| compound | space group | theory | result | measured |
|---|---|---|---|---|
| Ba₅H₂O₂I₄ | #81 | r2SCAN+rVV10 | atomic volume 32.3 Å³ per atom | - |
| LiTi₃N₄ | #221 | r²SCAN | formation energy -1.67 eV/atom | - |
| cubic double perovskite Ba₂CaMoO₆ | - | HSE | magnetization M 0.00 μB/atom | - |
| CuFeSe2 | I-42d | r²SCAN | crystal density 5.46 g/cm3; crystal binding energy relative to isolated atoms 3.76 eV/atom | density 5.45 g/cm³ (eskebornite, X-ray density) |
| Rb2SnS2 | Pm | HSE | calculated direct band gap 2.59 eV | - |
| LiRaF3 | Pm-3m | HSE | calculated band gap 9.10 eV | - |
| InBr₃ | #12 | r2SCAN+rVV10 | atomic volume 30.9 Å³ per atom | volume 30.33 Å³/atom (diffraction) |
| ScPd₃Ag | #65 | r²SCAN | magnetization M 0.00 μB/atom | - |
| YScSi₂H₂ | #38 | r²SCAN | atomic volume 13.8 Å³ per atom | - |
| orthorhombic perovskite NaVF₃ | - | r2SCAN+U | crystal density 3.57 g/cm3; energy above the lowest-energy combination of other phases -11 meV/atom | - |
| TlTe | Fm-3m | r²SCAN | atomic volume 32.6 Å³ per atom | TlTe (I4/mcm): volume 32.37 Å³/atom (diffraction) |
| SnSbSF₃ | #1 | an independent-particle absorption spectrum (r2SCAN, shifted to HSE06's gap) | birefringence (λ = 589 nm) 0.222; real refractive index (589 nm) 2.17; calculated absorption onset relative to the band gap 0.11 eV | - |
| LiBiOI₂ | #129 | r²SCAN | effective hole mass m_h* along the direction of largest mass 5.47 m_e; energy separation between the highest and second-highest valence bands at the VBM k-point 0.26 eV; smallest splitting between the lowest and next conduction bands near the conduction band minimum 0.86 eV; minimum VB1–VB2 splitting over states near the VBM 0.00 eV; r2SCAN-calculated average conduction-band effective mass parallel to the layers 0.21 m_e | - |
| CsSn₂Cl₅ | #140 | r2SCAN+rVV10 | crystal density 3.79 g/cm3; energy above the lowest-energy combination of other phases -12 meV/atom; crystal binding energy relative to isolated atoms 3.33 eV/atom | - |
| stannite Cu2CdGeSe4 | I-42m | r²SCAN | m_e* 0.06 m_e | - |
| NaTh2Se4S2 | Immm | r2SCAN+rVV10 | width of the energy window where the principal components of Re ε differ in sign 1.86 eV; chroma C* 11; lightness in CIE L*a*b* colour space 63; color coordinate a* 4; b* 10; plasma energy (minimum over polarisation directions) 0.10 eV | - |